Calculated properties

CaCu$_{2}$AsP in P3m1, no. 156 | HSE06 | average DOS within approximately ±0.4 eV of the Fermi level: 0.462 states/eV per atom
(010) KSr$_{2}$RuO$_{5}$ surface in Immm, no. 71, 12.2 Å slab | r2SCAN (remark: not the ground state) | surface formation energy: 1.04 J/m^2
Sr$_{4}$BiTe$_{2}$Br in I4/mmm, no. 139, $\mathrm{Se_{Br}}$ defect, substitution level 1/4 | r2SCAN | unit-cell edge length a: 6.672 Å | c-axis lattice parameter: 13.39 Å | average nearest-neighbor distance at the 6-coordinate dopant site: 3.209 Å | ΔV$_{atom}$/V$_{atom}$: -0.785 %
Co$_{4}$Ga$_{3}$Ge in P4/mmm, no. 123, $\mathrm{Ni_{Co}}$ defect (8-fold site), substitution level 1/16 | PBEsol (remark: doubtful: the average over energy may be far from the value at the Fermi level itself, and can even change the other way) | spin polarization P close to the Fermi level: 13.10 %
Mg$_{2}$ZnSn$_{5}$O$_{8}$ in Pmm2, no. 25, $\mathrm{In_{Mg}}$ defect (site 2 of 2), substitution level 1/4 | rVV10 (remark: doubtful: the moment doesn't fit the electron count, so bands are partly filled on this k-mesh) | net spin magnetic moment per cell: 0.555 μB | largest atomic spin magnetic moment: 0.043 μB
MgLa$_{2}$Pd$_{3}$As$_{4}$ in P$\bar{4}$m2, no. 115 | r²SCAN+SOC | average DOS within approximately ±0.4 eV of the Fermi level: 0.326 states/eV per atom
SnSiCo$_{6}$Ge$_{4}$ in P6/mmm, no. 191 | r2SCAN | heat of formation: -0.09 eV per atom
IrSnSe in P21/c | PBEsol | calculated band gap E$_{g}$: 0.52 eV
Bi$_{2}$S$_{2}$Te in R3m, no. 160, two-dimensional structure, thickness of 2 layers | HSE06+D3 | calculated band gap E$_{g}$: 0.75 eV
LiBaBi in P4/nmm, no. 129, $\mathrm{V_{Ba}}^{0}$ defect, supercell size: 24 atoms, reference: pure elements | AM05 (remark: doubtful: it includes the strain energy of another functional's geometry) | formation energy E$_{f}$: 3.02 eV
Sb$_{6}$S$_{2}$Se$_{4}$Te$_{3}$ in P1, no. 1, $\mathrm{V_{S}}^{0}$ defect (site 1 of 2), supercell size: 30 atoms, reference: pure elements | r²SCAN+rVV10 (remark: doubtful: it includes the strain energy of another functional's geometry) | formation energy E$_{f}$: 1.71 eV
Cu$_{2}$CdSiS$_{4}$ in Pmn2$_{1}$, no. 31, $\mathrm{Ti_{Cd}}$ defect, substitution level 1/4 | r²SCAN+rVV10 (remark: doubtful: it includes the strain energy of another functional's geometry) | energy of substitution: -0.57 eV
Fe$_{4}$Co$_{3}$, film with its surfaces parallel to the (001) planes, ~10 Å thick ({100} of the parent cubic lattice), outermost Fe replaced by Mn | MS-B86bl | calculated band gap E$_{g}$: 0.00 eV
BaPbHf$_{2}$O$_{6}$ in Amm2, no. 38, $\mathrm{In_{Hf}}$ defect, substitution level 1/6 | r2SCAN | net spin magnetic moment per cell: 1 μB | largest atomic spin magnetic moment: 0.098 μB
Ca$_{2}$MgPt$_{4}$Al$_{3}$ in P$\bar{4}$m2, no. 115, $\mathrm{Zn_{Mg}}$ defect, substitution level 1/4 | HSE06 | average DOS within approximately ±0.4 eV of the Fermi level: 0.334 states/eV per atom
Li$_{2}$O in Pnma, no. 62, $\mathrm{Cr_{Li}}$ defect (3-fold site), substitution level 1/32 | LAK | calculated HOMO-LUMO gap: 2.094 eV
Sc$_{6}$Sn$_{2}$Si in P31m, no. 157 | PBEsol | average DOS within approximately ±0.4 eV of the Fermi level: 1.321 states/eV per atom
Cu$_{3}$Nb$_{2}$O$_{8}$ in P$\bar{1}$, no. 2 | r²SCAN+D3(BJ)-ATM (remark: not the ground state) | largest atomic spin magnetic moment: 0.682 μB; vs observed: ordered moment 0.89 μB (for Cu, the larger of two copper sites' moments, at 1.6 K, by neutron diffraction, on a powder)
(010) Cu$_{2}$HgGeSSe$_{3}$ surface in Cm, no. 8, 4.0 Å slab | r2SCAN | electron affinity: 4.58 eV
Ca$_{3}$SnSe$_{4}$, film with its surfaces parallel to the (110) planes, slab thickness ca. 12 Å, Miller indices {100} referred to the underlying cubic lattice | optPBE-vdW | ionization potential (IP): 4.20 eV
Co$_{2}$Al$_{5}$ in P6$_{3}$/mmc, no. 194 | AM05 (remark: doubtful: it includes the strain energy of another functional's geometry) | heat of formation: -0.47 eV per atom; vs observed: formation enthalpy -70 kcal/mol (hexagonal)
FeCr2S4 in C2/m, (010) surface, 7.8 Å film | r2SCAN (remark: doubtful: the cell isn't fully relaxed) | net spin moment: 1.26 Bohr magnetons per atom
(110) CaYPt$_{2}$ surface in Fm$\bar{3}$m, no. 225, 7.3 Å slab | HSE06 | work function φ: 3.19 eV
(100) Rb$_{2}$NiCl$_{5}$ surface in I4mm, no. 107, 17.6 Å slab | LDA | electron affinity: 5.99 eV